First-principles data

We ran DFT-LDA on the (001) facet of intermetallic CaBi2 (Cmcm, #63) (11.3 Å film) and found that its density of electronic states g(E) within roughly 0.2 eV on either side of the Fermi level is 0.641 states/eV per atom. We ran LAK on a two-dimensional (2D) nanosheet of Bi2Sb2SeSTe4 (remark: doubtful) and found that its electron affinity is 5.00 eV. We ran DFT (PBEsol) on the (010) facet of orthorhombic iron tetraboride (5.3 Å film) (remark: doubtful) and found that its density of electronic states g(E) within roughly 0.2 eV on either side of the Fermi level is 0.468 states/eV per atom. We ran DFT (PBE) on molybdenum (Im-3m, #229) and found that its average volume per atom is 15.8 A^3/atom. In the lab, it shows a volume of 15.59 Å³/atom (diffraction). When a neutral Mg vacancy (site 3 of 4) in ordered Mg0.5Zn0.5O (Cm, #8) (32-atom cell) is calculated with DFT (PBE), the average outward breathing displacement of the defect's nearest neighbours is 0.221 Å and the displacement d_max of the most displaced host atom is 0.260 Å. We ran r²SCAN+rVV10 on the neutral H interstitial in sodium ytterbium sulfide NaYbS2 (R-3m, #166) (28-atom cell) (remark: 4f moments left out) and found that its total magnetization of the cell is 1 μB and its largest atomic spin magnetic moment is 0.207 μB. When the (010) facet of TaNbAsP (Imm2, #44) (10.3 Å film) is calculated with DFT-LDA (remark: doubtful: it includes the strain energy of another functional's geometry), the specific surface energy is 2.90 J m⁻². When a neutral As vacancy (next to 4 Al) in gallium aluminum arsenide GaAl2As3 (P3m1, #156) (24-atom cell) is calculated with HSEsol (remark: doubtful), the theoretical largest gap near E_F is 0.583 eV, the total magnetization of the cell is 0.500 μB and the largest atomic spin magnetic moment is 0.036 μB. When the hafnium tantalum carbide HfTaC2 (R-3m, #166) is calculated with DFT (r2SCAN), the lattice parameter a is 3.208 Å and the unit-cell parameter c is 15.78 Å. We ran DFT (PBEsol) on the (11-20) facet of CuPt-ordered Ga0.5Al0.5As (R3m, #160) (18.0 Å film) and found that its average distance from each atom to its closest neighbor is 2.442 Å, its z_max − z_min of the slab's atomic positions is 16.52 Å and its min. internuclear distance is 2.420 Å. When the (0001) facet of hcp gadolinium (P6_3/mmc, #194) (8.7 Å film) is calculated with revPBE, the magnetization M is 8.17 μB/atom. We ran PET-MAD-S 1.6+D3(BJ) (machine-learned potential) on the platinum palladium telluride PtPdTe4 (P2_1/c, #14) and found that its average volume per atom is 24.5 A^3/atom. When a neutral P vacancy (site 2 of 3) in ordered InP0.6As0.4 (Cm, #8) (30-atom cell) is calculated with HSE06+D3(BJ), the largest atomic spin magnetic moment is 0.164 μB. We ran DFT-LDA on the (010) facet of ordered Bi2S1.5Te1.5 (Cm, #8) (8.4 Å film) (remark: doubtful: it includes the strain energy of another functional's geometry) and found that its specific surface energy is 0.65 J m⁻². We ran hybrid DFT (HSE06) on a sheet of Nb4SiTe4 (Pbam) (2 layers) (remark: doubtful: the step to a band edge, which was taken from another method's bands, may not hold here) and found that its theoretical energy gap is 0.22 eV. When a two-dimensional (2D) nanosheet of AuSbS2 (P4mm, #99) (1 layer) is calculated with DFT-LDA (remark: doubtful), the electron work function is 5.16 eV. We ran DFT-LDA on Si4Ge3C (P3m1, #156) and found that its theoretical energy gap is 0.00 eV. We ran HSE06@PBE on the (010) facet of BaPSe3 (P2_1/c, #14) (8.1 Å film) (remark: doubtful: the step to a band edge, which was taken from another method's bands, may not hold here) and found that its E_vac − E_VBM is 4.55 eV. When the (110) facet of ordered Hf0.5Zr0.5C (P4/mmm, #123) (4.6 Å film) is calculated with DFT (PBE), the theoretical energy gap is 0.00 eV. When the neutral O interstitial in intermetallic BaFe2Al9 (P6/mmm, #191) (24-atom cell) is calculated with DFT (r2SCAN), the density of electronic states g(E) within roughly 0.4 eV on either side of the Fermi level is 0.426 states/eV per atom. When a neutral Ni vacancy in CoNiSi4 (R-3m) (24-atom cell, from the pure elements) is calculated with DFT-LDA, the formation enthalpy is 2.78 eV. When the (010) surface of TaWO4 (Cmmm) (14.2 Å film) is calculated with DFT (PBE), the specific surface energy is 1.20 J m⁻². We ran PBE+D3 on the (110) facet of bcc indium (13.5 Å film) and found that its theoretical energy gap is 0.00 eV. When bulk In (I4/mmm) is measured, the band gap is 0 eV (a metal, no gap). When a two-dimensional (2D) nanosheet of ordered MoS1.5Se0.5 (Pm, #6) (1 layer) is calculated with DFT-LDA (remark: doubtful), the E_vac − E_VBM is 5.63 eV. When K4SnSiO6 (P2_1/m, #11) is calculated with DFT (PBEsol), the formation enthalpy is -1.97 eV per atom. We ran DFT (PBEsol) on a neutral Zn vacancy in magnesium zinc oxide MgZn2O3 (I-4m2, #119) (30-atom cell) and found that its total magnetization of the cell is 2 μB and its largest atomic spin magnetic moment is 0.254 μB. We ran AM05 on SnGe2SiO8 (P-1, #2) (remark: doubtful: it includes the strain energy of another functional's geometry) and found that its Ge3SiO8–Sn3SiO8 mixing energy (C2/m endmembers as reference) is 24.85 meV/atom. We ran PBE+D3 on ordered Ge0.5Si0.5O2 (P-42_1m, #113) and found that its theoretical largest gap near E_F is 2.396 eV and its theoretical energy gap between occupied and unoccupied states is 2.396 eV. When InGa4P2As3 (R3m, #160) is calculated with SevenNet-0+D3(BJ) (machine-learned potential), the elastic constant C44 is 21.17 GPa, the Poisson's ratio (Voigt–Reuss–Hill average) is 0.334 and the Vickers hardness (empirical model) is 3.766 GPa. When a two-dimensional (2D) nanosheet of MnSSe (P2/m, #10) (1 layer) is calculated with rev-vdW-DF2, the magnetization M is 0.90 μB/atom. When ZrTiMoN3 (Pm) is calculated with vdW-DF-cx (remark: doubtful: it includes the strain energy of another functional's geometry), the formation enthalpy is -1.45 eV per atom. We ran PBE+D3(BJ) on Bi2Sb2Se3STe2 (Pm, #6) and found that its average volume per atom is 28.4 A^3/atom.